DFT results

Calculations on ScCoSi (space group #62) (under uniaxial strain of -2.25% in the [100] direction) with MACE-MPA-0 (machine-learned potential) yield an energy relative to the unstrained cell of 4.167 meV/atom and a uniaxial stress, positive in tension of -4.068 GPa.
Calculations on Ga8SeS7 (space group #156) (under 0.5 GPa) with HSE06@PBE yield a theoretical band gap of 2.10 eV.
Calculations on ferroelectric LiTaO3 (space group #161) with PBE yield a volume of 10.8 Å³/atom. Experimentally, it has a volume of 10.56 Å³/atom (diffraction).
With revPBE, we obtain for ZrP2S6 (space group #43) a hole mass (harmonic mean over directions) of 1.804 m_e.